DFT results

When LiTa7O12 (P-31m) is calculated with r²SCAN, with faces that a learned potential relaxed and DFT didn't, the energy of formation of a 5 nm nanocrystal based on surface slabs optimised with an ML potential instead of DFT is -2.474 eV atom⁻¹.

When interstitial Li in LuAlO3 (Pnma) is calculated with r²SCAN, against HSE06's band edges, the defect donor level below the conduction band edge is 1.15 eV and the trap depth of the deepest defect level, relative to the nearest band edge is 1.15 eV.

When the (114) face of orthorhombic B4TiW2 (Immm) is calculated with r²SCAN, the surface formation energy is 2.96 J/m2.

We ran r²SCAN on tetragonal O4Pb2Ti (P42/mbc) and found that its mass per unit volume is 7.67 g/cc, its formation energy ΔE_cp relative to the most competing phases is 22 meV per atom and its cohesive energy (E_coh) is 5.23 eV atom⁻¹.

We ran GGA-PBEsol on a neutral vacant palladium site (VPd) in hexagonal LaPd5 (P6/mmm) (Pd-rich chemical potentials) and found that its ΔE_f is 1.19 eV.

We ran r²SCAN on tetragonal Co2InTh2 (P4/mbm) and found that its compression modulus is 106 GPa.

We ran r²SCAN on orthorhombic BaO4Tm2 (Cmcm) and found that its volume is 15.1 Å^3/atom.

We ran r²SCAN on tetragonal La2O5Se2Zr2 (I4/mmm) and found that its shear elastic modulus is 51 GPa and its E-modulus is 132 GPa.

When the (111) face of cubic HLuO (F-43m) is calculated with r²SCAN (remark: may be polar), the surface formation energy is 1.22 J/m2.

We ran r²SCAN+D4 on the (10-10) face of 1T-SiTe2 and found that its work function is 4.79 eV.

We ran r²SCAN on tetragonal Cs2H (P42/mnm) and found that its mass per unit volume is 2.91 g/cc, its formation energy ΔE_cp relative to the most competing phases is 87 meV per atom, its cohesive energy (E_coh) is 1.32 eV atom⁻¹ and its N(E_F) is 0.33 per eV per atom.

We ran r²SCAN on LiCaLaWO6 (P21) and found that its formation energy per atom is -2.98 eV atom⁻¹.

When orthorhombic ordered Hf1.5Zr2.5N (Ibam) is calculated with r²SCAN, the shear elastic modulus is 50 GPa and the E-modulus is 132 GPa.

We ran r²SCAN on trigonal N2TeTh2 (P-3m1) and found that its volume is 22.0 Å^3/atom. Measurements on N2TeTh2 (I4/mmm) find a volume of 21.81 Å³/atom (diffraction).

We ran r²SCAN on the (001) face of orthorhombic Cu2In3Mn2 (Pnma) and found that its surface formation energy is 0.80 J/m2.

We ran r²SCAN on tetragonal As2InLa2PrSb (P4/nmm) (remark: 4f moments left out) and found that its net spin moment is 0.00 μB per atom.